Simulation summary

| formula | space group | functional | remark | enthalpy of formation [eV atom⁻¹] | experimental value |
|---|---|---|---|---|---|
| GaP | P-6m2 | DFT-r2SCAN | - | 0.14 | GaP (F-43m): formation enthalpy = -100 kJ/mol (298 K, thermochemical tables) |
| Mg3ZnSeTe3 | Pm | BEEF-vdW | - | -0.85 | - |
| AlAgZr | #107 | r2SCAN+D3(BJ)-ATM | - | -0.29 | - |
| AlAg4Ti | #65 | DFT-HSE06 | - | 0.00 | - |
| CuAuLi2Te2 | #187 | vdW-DF | doubtful: it includes the strain energy of another functional's geometry | -0.34 | - |
| Ga6As5Sb | #115 | DFT-r2SCAN | - | -0.40 | - |
| ZnAuTi | #194 | PBEsol+SOC | doubtful: it includes the strain energy of another functional's geometry | -0.37 | - |
| BiSn3SbSe6 | #149 | LDA+SOC | doubtful: it includes the strain energy of another functional's geometry | -0.28 | - |
| KTaF6 (potassium hexafluorotantalate) | #225 | DFT-HSE06 | doubtful: it includes the strain energy of another functional's geometry | -3.40 | - |
| Ru2YbP2 | #139 | DFT (LDA) | doubtful: it includes the strain energy of another functional's geometry | -1.08 | - |
| TaHf3C2N2 | #123 | MS0 | - | -1.26 | - |
| Na2SiN2 | #12 | DFT-r2SCAN | - | -0.23 | - |
| Bi3Al2Ga3Sb2 | #5 | PET-OMat-S (machine-learned potential) | - | -0.01 | - |
| GaTi2 | #189 | DFT-PBEsol | - | -0.32 | GaTi2 (P63/mmc): formation enthalpy = -117 kJ/mol, or -0.404 eV per atom (give or take 0.015, by high-temperature direct synthesis calorimetry) |
| Ag2HOCl | #99 | RPA@r2SCAN | - | -0.53 | - |
| Au3PS4 | #121 | r2SCAN+D4 | doubtful: it includes the strain energy of another functional's geometry | -0.02 | - |